DFT results

According to SevenNet-l3i5 (machine-learned potential), AgLaF4 [R-3m] has a volume of 17.1 A^3/atom.

At the PET-OMat-S (machine-learned potential) level, Pt2Pd2GeSi3 [Pm] shows a volume of 15.6 A^3/atom.

At the GGA-PBE level, InAl5N3P3 [P31m] shows a volume of 16.0 A^3/atom.

At the GGA-PBEsol level, GaAlN2 [P3m1] shows a volume of 10.9 A^3/atom.

At the MACE-MPA-0 (machine-learned potential) level, MgGeN2 [P3m1] shows a volume of 12.5 A^3/atom.

According to DFT-LDA, TiGeO4 [I41md] has a volume of 9.7 A^3/atom.

According to PET-OMat-S (machine-learned potential), Ga4PN3 [P-43m] has a volume of 13.8 A^3/atom.

At the GGA-PBE level, TaNb2C3 [Immm] shows a volume of 11.2 A^3/atom.

According to GGA-PBE, C54 TiSi2 [Fddd] has a volume of 14.2 A^3/atom. Measurements on TiSi2 (Fddd) find a volume of 14.14 Å³/atom (diffraction).

According to PET-MAD-S 1.6 (machine-learned potential), LiPtBa2As2 [Amm2] has a volume of 26.3 A^3/atom.

According to GGA-PBEsol, Hf5ZrN6 [C2/m] has a volume of 11.5 A^3/atom.

According to GGA-PBEsol, WTiN [P3m1] has a volume of 11.9 A^3/atom.